Calculated properties

formula, symmetry, system, expt., method, remark, result
monoclinic lithium metastannate(001) surface, "C2/c, no. 15", -, -, r2SCAN meta-GGA, may be polar, E_surf 2.95 J/m²
scandium bismuth selenide Sc2BiSe, "P63/mmc, no. 194", -, -, r2SCAN meta-GGA, -, formation energy from the elements -1.26 eV per atom
AgCuGa2Te2S2, "C2, no. 5", -, -, r²SCAN+rVV10, -, rigidity modulus 23 GPa; elastic modulus (E) 61 GPa
copper cadmium gallium telluride CuCd2GaTe4, "I-4, no. 82", -, -, r2SCAN meta-GGA, -, ε_∞ (r2SCAN) 9.42
Y4HgTe3, Cmmm, (201) surface, -, r²SCAN+rVV10, -, E_surf 0.72 J/m²
CoPdSb2, P-3m1, -, -, "Meep, on r²SCAN+rVV10", -, wire grid polarizer contrast ratio at 193 nm 15.0 dB; 193 nm transmittance as a wire-grid polarizer 27 %
titanium oxide Ti10O13, "C2/m, no. 12", -, -, r2SCAN meta-GGA, -, ρ 4.98 g/cm3; E_compound − E_competing phases 43 meV/atom; cohesion energy 6.64 eV per atom; Fermi-level density of states 0.35 per eV per atom
intermetallic Hf2ZrPb, "Cmcm, no. 63", -, -, r2SCAN meta-GGA, -, formation energy from the elements -0.12 eV per atom
wurtzite-stannite CZSiS, -, -, -, "MPB, on r²SCAN with the gap of HSE06", -, minimum pitch between two waveguides at 1550 nm 1594 nm
Sr2CdSbP(150) surface, "Cmc21, no. 36", -, -, r²SCAN+rVV10, -, E_surf 0.80 J/m²
zinc nickel oxide ZnNi9O10, "P-1, no. 2", -, -, r²SCAN+U, -, "Λ_50 (r2SCAN+U phonon BTE, 300 K) 89.2 nm; four-phonon contribution to the total scattering rate of heat-carrying phonons at 300 K (BTE, r2SCAN+U) 5.9 %"
InCrCl6, C2, -, -, r2SCAN meta-GGA, -, incompressibility 14 GPa
calcium hafnium nitride Ca4HfN4, "P-1, no. 2", -, -, r2SCAN meta-GGA, -, ρ 4.35 g/cm3; E_compound − E_competing phases -10 meV/atom; cohesion energy 5.13 eV per atom
lanthanum manganese titanium oxide La2MnTiO6, "P21/c, no. 14", -, -, HSE06 hybrid DFT, with a line 90% as strong at 204 cm⁻¹, wavenumber of the most intense infrared band calculated with HSE06 360 1/cm
MoPd7, Fm-3m, (100) surface, -, r2SCAN meta-GGA, -, E_surf 1.78 J/m²
thallium thorium telluride Tl2ThTe3, "C2/m, no. 12", -, -, phonons at Γ and the response to a field (r²SCAN+rVV10), -, ε_s (AMSET input) 20.2; ħω_po 14 meV
wurtzite CdS, P63mc, -, -, "AMSET without the carriers' screening of phonons (r²SCAN's bands fitted to HSE06's, with spin-orbit coupling)", -, "μ_p at 600 K from AMSET 6 cm2/V·s; AMSET power factor S²σ at optimal hole doping at 600 K 11.6 μW/(cm K²); Seebeck coefficient calculated with AMSET at 600 K and a hole concentration of 10¹⁹ cm⁻³ 479 μV K⁻¹; maximum p-type thermoelectric figure of merit at 600 K (assumed κ_L) 0.45; μ_h (AMSET, 600 K, second-best axis) 6 cm2/V·s; hole POP scattering rate at 600 K (undoped crystal) 241.3 per ps"
Be2Sn2As3P, "C2, no. 5", -, -, r2SCAN meta-GGA, -, average volume per atom 21.6 Å³/atom
crednerite (CuMnO2), -, -, -, "r²SCAN+U, quasi-harmonic to first order", -, directionally averaged coefficient of linear thermal expansion α_L at 300 K from r2SCAN+U 7.4 ppm/°C; mean linear thermal expansion coefficient from 300 to 1000 K calculated with r2SCAN+U 8.6 ppm/°C; average Grüneisen parameter at 300 K (r2SCAN+U) 0.86; thermal pressure coefficient (∂P/∂T)_V at 300 K (r2SCAN+U) 2.38 MPa/K
titanium niobium carbide TiNb3C4, "Cmmm, no. 65", -, -, r2SCAN meta-GGA, -, Allen-Dynes logarithmic average frequency ω_ln calculated with the r2SCAN functional 30.5 meV; London magnetic penetration depth of the defect-free crystal from r2SCAN 41 nm; clean-limit coherence length (r2SCAN) 49 nm; r2SCAN superconducting gap anisotropy on the Fermi surface 33 %; electron–phonon coupling constant times mean square phonon energy in r2SCAN 1387 meV²
palladium monotelluride (PdTe), "P42/mmc, no. 131", -, "PdTe (P63/mmc): band gap 0 eV (a metal, no gap)", r2SCAN meta-GGA, -, calculated energy band gap 0.00 eV
SrCu2GeSe4, "Ama2, no. 40", -, -, HSEsol, -, total magnetic moment per atom 0.00 μ_B/atom
silver iron chloride AgFeCl5, "C2/c, no. 15", -, -, "HSE06 with spin-orbit coupling where it matters, at 300 K", without spin-orbit coupling, n-type DOS effective mass m_d* at the HSE06 level 2.39 m_e
mullite-type Bi2Fe4O9, -, -, -, "PBEsol+DMFT at 600 K with no U on the anions, paramagnetic, at long wavelengths", -, long-wavelength index of refraction from dynamical mean-field theory 2.191